Simulation summary

## 2H-tin disulfide (P-3m1), (0001) biaxial strain, ε = +0.8%
PBEsol+D3 results
volume per atom: 22 Å^3/atom

## ScAlN2 (P3m1), +2.4% uniaxial strain parallel to [11-20]
GGA-PBE results
volume per atom: 13 Å^3/atom

## BaSrTi2O6 (BST50) (P4mm), (001) biaxial strain, ε = -0.8%
r²SCAN results
E_strained − E_unstrained: 1.634 meV atom⁻¹
average of the two in-plane principal stresses (tension taken as positive): -2.635 GPa

## C16 Zr2Fe, +0.5% uniaxial strain parallel to [100]
r²SCAN results
remark: without LO-TO splitting
top zone-centre optical mode: 252 cm^-1

## Mg4ZnSb (R-3m)
GGA-PBEsol results
volumetric mass density: 3.314 g/cm³
average nearest-neighbor distance: 2.739 Å
a-axis length: 4.567 Å
lattice constant c: 23.67 Å
mean Zn-site bond distance (CN = 8): 2.735 Å

## V2MnCoAs2 (R3m)
GGA-PBE results
a-axis length: 3.920 Å
lattice constant c: 19.02 Å
volumetric mass density: 7.196 g/cm³
average nearest-neighbor distance: 2.359 Å
shortest Mn–neighbor distance in the first coordination shell: 2.294 Å
longest Mn–neighbour distance in the first coordination sphere: 2.406 Å

## SrGa2O4 (strontium gallate) (Cc)
mBJ results
calculated E_gap: 5.2 eV
measured: SrGa2O4 (phase not stated): optical gap 4.7 eV (optical absorption)

## TaWSi4 (Cmmm), -2.25% uniaxial strain along [001], other dimensions held
PET-MAD-S 1.6 (machine-learned potential) results
remark: without LO-TO splitting
top zone-centre optical mode: 396 cm^-1

## FeIrMn2 (Fm-3m), +0.5% uniaxial strain parallel to [001]
GGA-PBE results
volumetric mass density: 11.66 g/cm³
average nearest-neighbor distance: 2.548 Å
shortest Mn–neighbor distance in the first coordination shell: 2.548 Å
longest Mn–neighbour distance in the first coordination sphere: 2.548 Å
average strain perpendicular to the loading direction: -0.213 %

## Al2PSb (R3m)
GGA-PBEsol results
minimum optical phonon frequency ω_min at the Γ point (imaginary modes negative): 69.22 cm^-1

## Pb3SSe2 (P-3m1)
PET-MAD-S 1.6 (machine-learned potential) results
bulk modulus B: 50 GPa

## CrMnAs2 (Pmc21)
SCAN results
maximum spin magnetic moment on a single atom: 2.657 μB

## wurtzite InP (P63mc)
GGA-PBEsol results
bulk modulus B: 67 GPa
measured: InP (F-43m): bulk modulus 71 GPa (from measured elastic constants)

## TaGe2 (I4/mmm)
PET-OMAD-S (machine-learned potential) results
remark: without LO-TO splitting
top zone-centre optical mode: 212 cm^-1

## NaCu4Sb2 (R-3m)
r²SCAN results
a-axis length: 4.239 Å
lattice constant c: 25.43 Å
volumetric mass density: 6.552 g/cm³
average nearest-neighbor distance: 2.648 Å
measured: a = 4.262, c = 25.413 Å (CaCu4P2 type)

## Cu6ZnGe (P-6m2), +1.6% biaxial strain in the (0001) plane, other dimensions held
GGA-PBE results
DOS within ~0.2 eV of E_F: 0.319 states/eV per atom

## CoNiGe2 (Pmn21), -2% biaxial strain in the (001) plane
GGA-PBE results
longest Ni–neighbour distance in the first coordination sphere: 2.945 Å
ε_zz (z normal to the (001) plane): 2.286 %

## TiCl2Br2 (Cmmm)
PET-MAD-S 1.6+D3(BJ) (machine-learned potential) results
volume per atom: 35 Å^3/atom

## Ge2Si3 (Imm2), +1% strain along the [001] axis, no transverse cell relaxation
r²SCAN results
average nearest-neighbor distance: 2.392 Å
shortest Si–neighbor distance in the first coordination shell: 2.374 Å
longest Si–neighbour distance in the first coordination sphere: 2.409 Å

## Cs2Au2I3Cl3 (Fmm2), +2.4% uniaxial strain parallel to [001]
GGA-PBE results
remark: doubtful: the k-points may have missed a band edge, or a crossing of bands
calculated E_gap: 0.6 eV

## PdNiSi2 (P21), -0.75% uniaxial strain parallel to [001]
GGA-PBEsol results
DOS within ~0.2 eV of E_F: 0.310 states/eV per atom
E_strained − E_unstrained: 0.175 meV atom⁻¹

## hexagonal GdH3O3
MACE-MPA-0 (machine-learned potential) results
E_form: -2.1 eV/atom

## Sb3AsSe3 (R3m), +2.4% uniaxial strain along [1-100], other dimensions held
PBE+D3(BJ) results
remark: doubtful
electron band mass: 1.43 mₑ

## CrMoC2 (R-3m), +2% biaxial strain parallel to (0001), zero out-of-plane strain
MACE-MPA-0 (machine-learned potential) results
E_strained − E_unstrained: 14.21 meV atom⁻¹
average of the two in-plane principal stresses (tension taken as positive): 11.29 GPa

## Lu2TaNbO8 (C2)
GGA-PBE results
volumetric mass density: 8.510 g/cm³
average nearest-neighbor distance: 1.963 Å
a-axis length: 7.017 Å
cell length b: 10.97 Å
lattice constant c: 5.079 Å
β (conventional cell): 131.4 °

## CoNi3Si4 (Pmc21), (001) biaxial strain, ε = +1.6%
GGA-PBEsol results
DOS within ~0.4 eV of E_F: 0.304 states/eV per atom
E_strained − E_unstrained: 4.591 meV atom⁻¹
average of the two in-plane principal stresses (tension taken as positive): 3.685 GPa

## K2PdC2 (P-3m1), +2.4% strain along the [0001] axis, no transverse cell relaxation
GGA-PBE results
remark: without LO-TO splitting
top zone-centre optical mode: 1784 cm^-1
measured: unstrained K2PdC2 (P-3m1): highest zone-centre phonon 1850 cm⁻¹ (powder, Raman)

## zinc-blende germanium carbide (F-43m), +3% biaxial strain parallel to (001), zero out-of-plane strain
GW (G0W0@PBE) results
calculated E_gap: 1.9 eV

## half-Heusler IrMnSb (F-43m), +1.2% uniaxial strain parallel to [001]
TPSS results
DOS within ~0.2 eV of E_F: 0.493 states/eV per atom
average band velocity magnitude at E_F: 4.212 10⁵ m/s
spin polarisation of the electronic states near the Fermi level: 44.07 %
maximum spin magnetic moment on a single atom: 3.274 μB

## ScIn2GaO6 (R3)
PBE0 results
calculated E_gap: 4.5 eV

## GaAlN2 (P3m1), (0001) biaxial strain, ε = +2%
GGA-PBE results
a-axis length: 3.236 Å
lattice constant c: 15.27 Å
volumetric mass density: 4.488 g/cm³
average nearest-neighbor distance: 1.938 Å
shortest Al–neighbor distance in the first coordination shell: 1.910 Å
longest Al–neighbour distance in the first coordination sphere: 1.950 Å

## HfTiN2 (P-6m2), +2% uniaxial strain along [1-100]
GGA-PBEsol results
volume per atom: 11 Å^3/atom